Simulation summary

| Compound | Symmetry | System | Theory | Remark | Result | measured |
|---|---|---|---|---|---|---|
| (110)-oriented CuInSn surface | F$\bar{4}$3m | slab thickness = 17.8 Å | DFT-LDA | doubtful | density of states within about 0.2 eV of the Fermi level 0.344 states/eV per atom | - |
| Cu2HgSnTe4 | I-42m | B substituting for Cu, 1 in 8 | DFT (PBEsol) | - | substitution energy 2.62 eV | - |
| kesterite Cu2ZnGeS4 | I-4 | - | HSE06 hybrid DFT | - | calculated widest gap near the Fermi level 1.950 eV; calculated gap between filled and empty levels 1.950 eV | band gap = 2.11 eV (10 K, optical transmission) |
| Mo$_2$STe$_3$ | Pmn2$_1$ | two-dimensional crystal, 2 layers thick | rev-vdW-DF2 | - | calculated band gap 0.67 eV | - |
| Zr$_3$W$_3$Al$_2$C$_4$ | P3m1 | titanium at the zirconium position (TiZr) (site 2 of 3), 1 out of 12 | HSE03 | - | density of states within about 0.4 eV of the Fermi level 0.354 states/eV per atom | - |
| CaLaZn | I4mm | neutral calcium vacancy (VCa), 27-atom supercell, referenced to the pure elements | r2SCAN meta-GGA | - | formation energy 1.86 eV | - |
| As$_2$Te$_3$ | - | neutral arsenic vacancy (VAs) in a sheet, 35-atom host supercell | r2SCAN meta-GGA | doubtful: the cells may differ in a second way, such as a distortion that only some of them made, so their differences needn't come from the stated change | height between the outermost atoms 7.105 Å; mean outward shift of the defect site's first shell of neighbours 0.073 Å; largest shift of a host atom 0.346 Å | - |
| Y$_6$Te$_3$Se$_2$ | C2/m | sulfur at the selenium position (SSe), 1 out of 6 | r²SCAN+SOC | - | density of states within about 0.4 eV of the Fermi level 0.568 states/eV per atom | - |